DFT results

With HSE06, we obtain for orthorhombic perovskite CaZrO₃ a computed minimum direct band gap of 5.64 eV and a computed band gap with SOC of 5.63 eV. With r2SCAN, we obtain for K₂TeO₂F₄ (I4/m, tetragonal) a computed minimum direct band gap of 4.19 eV and a computed band gap with SOC of 4.16 eV. Calculations on C₁₀H₁₄CdN₈O₂ (P1̄, triclinic) with HSE06 yield a computed minimum direct band gap of 6.12 eV and a computed band gap with SOC of 6.03 eV. Calculations on C6H6CaCl2N2O (Pc) with r2SCAN+rVV10 yield a computed minimum direct band gap of 4.01 eV. Calculations on RhSe₆Cl₃ (R3̄c, rhombohedral) with HSE06 yield a computed minimum direct band gap of 2.74 eV, a computed band gap with SOC of 2.45 eV and a computed minimum direct band gap with spin-orbit coupling of 2.54 eV. With GW (G₀W₀@r2SCAN), we obtain for NaOH (P2₁/m, monoclinic) a computed minimum direct band gap of 7.35 eV, a spectral weight of the quasiparticle peak at the VBM of 0.79 and a renormalisation factor Z at the conduction-band minimum of 0.87. With HSE06, we obtain for LiNbI₆ (C2/m, monoclinic) a computed minimum direct band gap of 1.07 eV, a computed band gap with SOC of 0.69 eV and a computed minimum direct band gap with spin-orbit coupling of 0.76 eV. With HSE06, we obtain for Mg(NH3)2I2 (C2/m) a computed minimum direct band gap of 4.84 eV, a computed band gap with SOC of 4.62 eV and a computed minimum direct band gap with spin-orbit coupling of 4.62 eV. With r2SCAN+rVV10, we obtain for C9H10N4O2S (P-1) a computed minimum direct band gap of 3.17 eV. Calculations on ZnMn4O8 (R-3m) with HSE06 yield a computed minimum direct band gap of 1.30 eV. With HSE06, we obtain for RaCeAs₂ (R3̄m, rhombohedral) a computed minimum direct band gap of 1.18 eV, a computed band gap with SOC of 0.91 eV and a computed minimum direct band gap with spin-orbit coupling of 1.08 eV. With HSE06, we obtain for Ba₂SbAt (R3̄m, rhombohedral) a computed minimum direct band gap of 1.66 eV, a computed band gap with SOC of 1.36 eV and a computed minimum direct band gap with spin-orbit coupling of 1.53 eV. With HSE06, we obtain for C14H20O6 (P-1) a computed minimum direct band gap of 4.58 eV and a computed band gap with SOC of 4.48 eV. With r2SCAN, we obtain for NaSrBO₃ (P2₁/c, monoclinic) a computed minimum direct band gap of 4.60 eV. Calculations on KCuO₂ (Cmcm, orthorhombic) with GW (G₀W₀@r2SCAN) yield a computed minimum direct band gap of 3.67 eV, a spectral weight of the quasiparticle peak at the VBM of 0.69, a renormalisation factor Z at the conduction-band minimum of 0.71, a computed band gap with SOC of 3.27 eV and a computed minimum direct band gap with spin-orbit coupling of 3.67 eV. Calculations on Ca₄Al₆CrO₁₆ (I4̄, tetragonal) with HSE06 yield a computed minimum direct band gap of 4.26 eV and a computed band gap with SOC of 4.26 eV. With HSE06, we obtain for BaEuSiS4 (P21/m) a computed minimum direct band gap of 2.28 eV. With r2SCAN, we obtain for AgSc(SeO₄)₂ (R3̄, rhombohedral) a computed minimum direct band gap of 3.41 eV. Calculations on NaUBr₅ (C2/c, monoclinic) with HSE06 yield a computed minimum direct band gap of 3.20 eV. Calculations on Tl₂U₃HfO₁₂ (R3̄m, rhombohedral) with HSE06 yield a computed minimum direct band gap of 3.75 eV, a computed band gap with SOC of 3.10 eV and a computed minimum direct band gap with spin-orbit coupling of 3.21 eV. With HSE06, we obtain for LiInGe₂O₆ (C2/c, monoclinic) a computed minimum direct band gap of 4.65 eV and a computed band gap with SOC of 4.43 eV. With HSE06, we obtain for NdYI₆ (C2, monoclinic) (remark: 4f levels left out) a computed minimum direct band gap of 3.45 eV, a computed band gap with SOC of 3.11 eV and a computed minimum direct band gap with spin-orbit coupling of 3.32 eV. Calculations on Rb2MgHgF6 (Fm-3m) with r2SCAN yield a computed minimum direct band gap of 3.78 eV and a computed band gap with SOC of 3.67 eV. Calculations on AlPNCl₅ (P1̄, triclinic) with r2SCAN+rVV10 yield a computed minimum direct band gap of 4.51 eV. With HSE06, we obtain for AsP₃ (Pm, monoclinic) a computed minimum direct band gap of 0.78 eV and a computed band gap with SOC of 0.55 eV. With HSE06, we obtain for Cu2OsBr6 (R-3) a computed minimum direct band gap of 1.12 eV. Calculations on TeS₂ (C2, monoclinic) with HSE06 yield a computed minimum direct band gap of 2.23 eV, a computed band gap with SOC of 1.77 eV and a computed minimum direct band gap with spin-orbit coupling of 2.16 eV. With HSE06, we obtain for LaPO₄ (P6₂22, hexagonal) a computed minimum direct band gap of 7.04 eV and a computed band gap with SOC of 7.00 eV. Experimentally, LaPO4 (P21/c) has a band gap of 8.7 eV and an optical gap of 8.0 eV (host exciton creation energy near 10 K). Calculations on C₁₀H₁₇N₃O₄ (P2₁, monoclinic) with HSE06 yield a computed minimum direct band gap of 6.21 eV and a computed band gap with SOC of 6.19 eV. Calculations on monoclinic SrC₂ with HSE06 yield a computed minimum direct band gap of 3.82 eV and a computed band gap with SOC of 3.48 eV. With HSE06, we obtain for ordered Na₂.₅Li₀.₅CoCO₇P (P1, triclinic) a computed minimum direct band gap of 4.73 eV. With r2SCAN, we obtain for HoYO2Te (P21/m) (remark: 4f levels left out) a computed minimum direct band gap of 2.86 eV, a computed band gap with SOC of 2.15 eV and a computed minimum direct band gap with spin-orbit coupling of 2.78 eV.